DFT results

At the HSE06 level, neutral interstitial O in SrSbAsO6 (space group P312, No. 149) (cell size N_atoms = 27) shows a computed maximum gap around the Fermi energy of 4.334 eV and a computed energy of the lowest unoccupied state relative to the highest occupied state of 4.334 eV.
At the rVV10 level, Cr substituting for Re (next to 3 Re, 1 S, 3 Se and 2 Te) in Re2SSe2Te (space group P-1) (1 in 12) (remark: doubtful) shows a computed maximum gap around the Fermi energy of 0.385 eV.
At the HSE06 level, In2GaAl3N6 (space group R3, No. 146) shows a computed maximum gap around the Fermi energy of 2.720 eV and a computed energy of the lowest unoccupied state relative to the highest occupied state of 2.720 eV.
At the HSE06 level, Cs3IrF6 (space group C2/m, No. 12) shows a computed maximum gap around the Fermi energy of 4.678 eV and a computed energy of the lowest unoccupied state relative to the highest occupied state of 4.678 eV.
According to HSEsol, wurtzite-stannite Cu2HgSiSe4 has a computed maximum gap around the Fermi energy of 0.976 eV and a computed energy of the lowest unoccupied state relative to the highest occupied state of 0.976 eV.
According to PBEsol, Ga2Te5 (space group I4/m) has a computed maximum gap around the Fermi energy of 0.757 eV and a computed energy of the lowest unoccupied state relative to the highest occupied state of 0.757 eV. When Ga2Te5 (I4/m) is measured, the smallest direct gap is 1.36 eV (film, optical absorption corrected for scattering).
According to r²SCAN+SOC, kesterite CZTS has a computed maximum gap around the Fermi energy of 0.466 eV and a computed energy of the lowest unoccupied state relative to the highest occupied state of 0.466 eV.
According to HSE06, neutral As on the Sb site in Zr3Ni4Sb2As2 (space group Fmm2, No. 42) (cell size N_atoms = 33) has a computed maximum gap around the Fermi energy of 0.776 eV and a computed energy of the lowest unoccupied state relative to the highest occupied state of 0.776 eV.
According to r²SCAN, Zn at the B position in GaAlBN3 (space group P2_1, No. 4) (substituted fraction x = 1/6) has a computed maximum gap around the Fermi energy of 3.912 eV and a computed energy of the lowest unoccupied state relative to the highest occupied state of 0.000 eV.
According to HSE06, Ga at the Mg position (site 1 of 2) in ordered MgHf0.5Zr0.5N2 (space group P2/m, No. 10) (substituted fraction x = 1/8) has a computed maximum gap around the Fermi energy of 1.881 eV and a computed energy of the lowest unoccupied state relative to the highest occupied state of 0.000 eV.
At the DD-RSH-CAM level, NaTl2BiI6 (space group R3) shows a computed maximum gap around the Fermi energy of 3.701 eV and a computed energy of the lowest unoccupied state relative to the highest occupied state of 3.701 eV.
At the M06-SX level, Cu2ZnSiS3Se (space group Cm) shows a computed maximum gap around the Fermi energy of 2.540 eV and a computed energy of the lowest unoccupied state relative to the highest occupied state of 2.540 eV.
According to DD-r²SCANH, B at the Al position (site 6 of 8) in ordered AlAs0.125Sb0.875 (space group P3m1, No. 156) (substituted fraction x = 1/32) has a computed maximum gap around the Fermi energy of 0.939 eV and a computed energy of the lowest unoccupied state relative to the highest occupied state of 0.939 eV.
According to HSE06, Mg substituting for Ga (site 3 of 6) in Ga6AlN2P5 (space group Cm) (1 in 12) has a computed maximum gap around the Fermi energy of 1.361 eV and a computed energy of the lowest unoccupied state relative to the highest occupied state of 0.000 eV.
At the TM level, MgCd5Te6 (space group P2, No. 3) shows a computed maximum gap around the Fermi energy of 1.180 eV and a computed energy of the lowest unoccupied state relative to the highest occupied state of 1.180 eV.
At the PBEsol level, Bi substituting for Pb (4-fold site) in BaPb2F5I (space group P4/nmm) (1 in 8) shows a computed maximum gap around the Fermi energy of 2.424 eV and a computed energy of the lowest unoccupied state relative to the highest occupied state of 0.000 eV.
According to r²SCAN+SOC, Cd2HgTe3 (space group Cm) has a computed maximum gap around the Fermi energy of 0.324 eV and a computed energy of the lowest unoccupied state relative to the highest occupied state of 0.324 eV.
According to HSE06, a neutral Mn vacancy in manganese tungstate (space group Cmcm, No. 63) (cell size N_atoms = 36) (remark: not the ground state) has a computed maximum gap around the Fermi energy of 1.331 eV, a computed energy of the lowest unoccupied state relative to the highest occupied state of 0.116 eV, a total spin moment per cell of 23 μ_B and a maximum local spin moment of 4.290 μ_B.
At the HISS level, a neutral Te-on-Zn antisite (site 2 of 5) in Zn5S3Te2 (space group Cm) (30-atom cell) shows a computed maximum gap around the Fermi energy of 1.666 eV and a computed energy of the lowest unoccupied state relative to the highest occupied state of 1.666 eV.
According to evGW@r²SCAN, a neutral Se vacancy (next to 1 Be) in BeCdHg6Se8 (space group P-42m, No. 111) (cell size N_atoms = 32) has a computed maximum gap around the Fermi energy of 1.039 eV and a computed energy of the lowest unoccupied state relative to the highest occupied state of 1.039 eV.
At the HLE17 level, Ti2Ru3Sb2 (space group R3m) shows a computed maximum gap around the Fermi energy of 0.436 eV and a computed energy of the lowest unoccupied state relative to the highest occupied state of 0.436 eV.
At the LDA+U level, Bi substituting for Te in α-TeO2 (space group P41212) (1 in 8) shows a computed maximum gap around the Fermi energy of 2.794 eV and a computed energy of the lowest unoccupied state relative to the highest occupied state of 0.000 eV. Experiment gives undoped TeO2 (P41212) a band gap of 3.58 eV (powder, 295 K, diffuse reflectance).
According to HSE12s, neutral Cd on the Zn site (next to 4 Se) in Cd4Zn2Se5Te (space group P3m1, No. 156) (cell size N_atoms = 36) has a computed maximum gap around the Fermi energy of 0.828 eV and a computed energy of the lowest unoccupied state relative to the highest occupied state of 0.828 eV.
At the PBEsol+D3(BJ) level, an ultrathin sheet of ordered Sn0.5Ge0.5S0.75Se1.25 shows a computed maximum gap around the Fermi energy of 0.412 eV and a computed energy of the lowest unoccupied state relative to the highest occupied state of 0.412 eV.
According to DD-RSH-CAM, Rb at the Cs position in Cs2ZrBr5I (space group I4mm, No. 107) (substituted fraction x = 1/8) has a computed maximum gap around the Fermi energy of 4.688 eV and a computed energy of the lowest unoccupied state relative to the highest occupied state of 4.688 eV.
At the PBEsol level, P substituting for N (next to 2 Al and 4 Y) in Y3Sc2AlN6 (space group Cm) (8.33% P) shows a computed maximum gap around the Fermi energy of 0.312 eV and a computed energy of the lowest unoccupied state relative to the highest occupied state of 0.312 eV.
At the PBE0-1/3 level, TeAsI (space group C2/m, No. 12) shows a computed maximum gap around the Fermi energy of 2.177 eV and a computed energy of the lowest unoccupied state relative to the highest occupied state of 2.177 eV.
At the PBEsol level, Te at the Al position (site 3 of 3) in aluminum tetraoxycarbide (space group Cmc2_1, No. 36) (substituted fraction x = 1/24) (remark: doubtful) shows a computed maximum gap around the Fermi energy of 1.489 eV.
According to HSE06, BaMgH4 (space group Cmcm, No. 63) has a computed maximum gap around the Fermi energy of 3.272 eV and a computed energy of the lowest unoccupied state relative to the highest occupied state of 3.272 eV.
According to mBEEF, Mg at the In position in Cs2RbInI4 (space group P2/m, No. 10) (substituted fraction x = 1/4) has a computed maximum gap around the Fermi energy of 2.206 eV and a computed energy of the lowest unoccupied state relative to the highest occupied state of 0.815 eV.
According to r²SCAN, Sb2Te3 (space group Fdd2) has a computed maximum gap around the Fermi energy of 0.279 eV and a computed energy of the lowest unoccupied state relative to the highest occupied state of 0.279 eV. Experimentally, Sb2Te3 (R-3m) has a band gap of 0.28 eV.
According to MS0, B substituting for C in CdC2O4 (space group P21/c) (1 in 8) (remark: doubtful) has a computed maximum gap around the Fermi energy of 1.654 eV.